Simulation summary

Task: estimate the RPBE result for rock-salt BaSe (space group Fm-3m).
Answer: bulk modulus B 32 GPa
Experimentally, it has a bulk modulus of 36 GPa (NaCl type, mean cation polyhedral modulus, equals crystal's by symmetry).

Task: estimate the DFT-PBEsol result for rock-salt potassium bromide (space group Fm-3m).
Answer: average volume per atom 35.1 Å³ per atom
Experiment gives it a volume of 35.69 Å³/atom (diffraction).

Task: estimate the an optimally tuned hybrid with spin-orbit coupling result for Li2MoO3(TeO3) (space group P21/c) (on the r2SCAN structure).
Answer: theoretical direct gap Eg^dir 5.11 eV

Task: estimate the PBE0 result for Cs₂MgSe₈Sn₃ (space group P2₁2₁2₁).
Answer: formation enthalpy -0.87 eV per atom

Task: estimate the DFT-HSE06 result for spinel ZnCr2S4 (space group Fd-3m).
Answer: spin moment at the Cr site 2.84 μB

Q: What does DFT-HSE06 give for 1T-tin disulfide?
A: The maximum Gamma-point phonon wavenumber with the LO-TO correction is 366 cm⁻¹.

Task: estimate the revPBE result for AgSe₂Tl (space group P-31m).
Answer: formation enthalpy 0.09 eV per atom

Q: What does r2SCAN0 give for chalcopyrite silver aluminium selenide (space group I-42d) (r2SCAN-optimized structure)?
A: The theoretical direct gap Eg^dir is 3.30 eV.
Measurements on it find a band gap of 2.55 eV (chalcopyrite).

Q: What does r2SCAN+D3 give for Mn₂Ti Laves phase?
A: The formation enthalpy is -0.14 eV per atom.
In experiments on it, the formation enthalpy is -86.75 kJ/mol (298 K, drop calorimetry).

Task: estimate the HSE06+D3 result for Ba₂NbO₆Tb (space group I4/m).
Answer: static dielectric constant κ 37.4
Measurements on Ba(Tb0.5Nb0.5)O3 (alloy) find a static permittivity of 39 (ceramic, microwave frequency).

Task: estimate the BLYP result for Br₅RbSn₂ (space group I4/mcm).
Answer: theoretical direct gap Eg^dir 2.65 eV
In the lab, it shows an optical gap of 3.2 eV (powder, optical spectroscopy).

Q: What does DFT-PBE give for CRe₂ (space group P6₃/mmc)?
A: The bulk modulus B is 402 GPa.
In experiments on CRe2 (P63/mmc), the bulk modulus is 405 GPa (powder XRD under compression).

Q: What does DFT-PBE give for titanium nitride (remark: the same as its TO mode, since it is a metal in this method)?
A: The wavenumber of the LO mode at the zone centre is 506 cm⁻¹.

Q: What does DFT (LDA) give for tetragonal sodium thioantimonate (space group P-42₁c)?
A: The average volume per atom is 21.4 Å³ per atom.
Measurements on it find a volume of 23.39 Å³/atom (diffraction).

Task: estimate the mTASK result for cesium iodate (space group R3m) (r2SCAN-optimized structure).
Answer: theoretical band gap 4.36 eV
In experiments on it, the band gap is 4.2 eV (powder).

Q: What does revPBE give for Ba₄O₁₀Ru₃ (space group Cmce) (remark: in its own antiferromagnetic order)?
A: The net magnetic moment μ is 0.00 μB per atom.